First-principles data

According to PET-OMat-S+D3(BJ) (machine-learned potential), Se [P3121] has a C44 of 30.16 GPa and an isotropic Poisson ratio (VRH) of 0.252. In experiments on it, the C44 is 14.8 GPa (trigonal, single crystal, 298 K) and the Poisson's ratio is 0.27 (from measured elastic constants, ultrasonic).
According to PBEsol, ScBi2FeO6 [R3, #146] (remark: not the ground state) has a C44 of 39.86 GPa, a largest on-site spin moment of 3.682 Bohr magnetons, an isotropic Poisson ratio (VRH) of 0.327, a polycrystalline longitudinal sound velocity of 4.607 km s⁻¹, a polycrystalline transverse sound velocity of 2.334 km s⁻¹ and an elastic Debye temperature θ_D of 332.0 K.
At the PBEsol level, ZrC [P63/mmc] shows a C44 of 178.3 GPa.
At the MACE-MPA-0 (machine-learned potential) level, Cd2Hg2TeSe3 [P3m1, #156] shows a C44 of 11.58 GPa, a highest Gamma-point phonon wavenumber of the calculated cell of 158.8 cm⁻¹ and a ΔH_mix relative to CdHgTe2 (P3m1) and CdHgSe2 (P3m1) of 5.958 meV/atom.
According to PET-OMat-S (machine-learned potential), In3Ga3PAs5 [P3m1] has a C44 of 26.25 GPa, an isotropic Poisson ratio (VRH) of 0.260 and a Vickers hardness predicted by an empirical model of 4.591 GPa.
At the PET-MAD-S 1.6 (machine-learned potential) level, Ti2TaNbRu4 [P4/mmm, #123] shows a C44 of 83.85 GPa and an isotropic Poisson ratio (VRH) of 0.285.
According to PET-OMat-S (machine-learned potential), HfMoFe4 [P63mc] has a C44 of 52.08 GPa and a highest Gamma-point phonon wavenumber of the calculated cell of 341.3 cm⁻¹.
At the MACE-MPA-0 (machine-learned potential) level, LaYO2H2 [P4/nmm, #129] shows a C44 of 55.36 GPa, a highest Gamma-point phonon wavenumber of the calculated cell of 1098 cm⁻¹, a ΔH_mix relative to LaOH (P4/nmm) and YOH (P4/nmm) of 25.52 meV/atom, an isotropic Poisson ratio (VRH) of 0.272, a polycrystalline longitudinal sound velocity of 5.997 km s⁻¹ and a polycrystalline transverse sound velocity of 3.358 km s⁻¹.
At the SevenNet-l3i5+D3(BJ) (machine-learned potential) level, CdGeCl6 [R3, #146] shows a C44 of 4.13 GPa and an isotropic Poisson ratio (VRH) of 0.289.
At the r2SCAN level, AgGaTe2 [I-42d] shows a C44 of 24.21 GPa, an isotropic Poisson ratio (VRH) of 0.329, a polycrystalline longitudinal sound velocity of 3.460 km s⁻¹, a polycrystalline transverse sound velocity of 1.747 km s⁻¹ and an elastic Debye temperature θ_D of 186.2 K. As measured, it has a longitudinal speed of sound of 2.99 km/s and a Debye temperature of 212 K (chalcopyrite).
At the PET-MAD-S 1.6 (machine-learned potential) level, WSiC2 [P3m1] shows a C44 of 55.11 GPa and an isotropic Poisson ratio (VRH) of 0.326.
According to SevenNet-l3i5 (machine-learned potential), InAl3O6 [R3] has a C44 of 94.51 GPa, a highest Gamma-point phonon wavenumber of the calculated cell of 693.5 cm⁻¹, an isotropic Poisson ratio (VRH) of 0.277, a polycrystalline longitudinal sound velocity of 8.292 km s⁻¹, a polycrystalline transverse sound velocity of 4.605 km s⁻¹ and an elastic Debye temperature θ_D of 715.1 K.
According to PET-OMat-S (machine-learned potential), CoNiIn2 [P4/mmm, #123] has a C44 of 63.06 GPa and an isotropic Poisson ratio (VRH) of 0.350.
According to PET-MAD-S 1.6 (machine-learned potential), HfTaNbC3 [I4mm, #107] has a C44 of 117.8 GPa.
According to SevenNet-l3i5 (machine-learned potential), InGa5As6 [P31m, #157] has a C44 of 24.36 GPa, an isotropic Poisson ratio (VRH) of 0.281, a Vickers hardness predicted by an empirical model of 4.186 GPa, a polycrystalline longitudinal sound velocity of 4.223 km s⁻¹, a polycrystalline transverse sound velocity of 2.330 km s⁻¹ and an elastic Debye temperature θ_D of 265.3 K.
At the MACE-MPA-0 (machine-learned potential) level, LuSc2N3 [P-3m1, #164] shows a C44 of 157.5 GPa.